Within r2SCAN, Cr₃Mg₁₆S₁₉ (I4/mmm, No. 139) is found to have a volume of 17 Å³ per atom.
GaBi₂I₄ (P4̄2₁m, No. 113) was studied in r2SCAN+rVV10, where its volume equals 37 Å³ per atom.
Within r2SCAN, MoNb₄C₅ (R3̄m, No. 166) is found to have a volume of 11 Å³ per atom.
Measurements on Ti5O9 (P-1) find a volume of 10.61 Å³/atom (diffraction). Ti₅O₉ (C2/m, No. 12) was studied in r2SCAN, where its volume equals 11 Å³ per atom.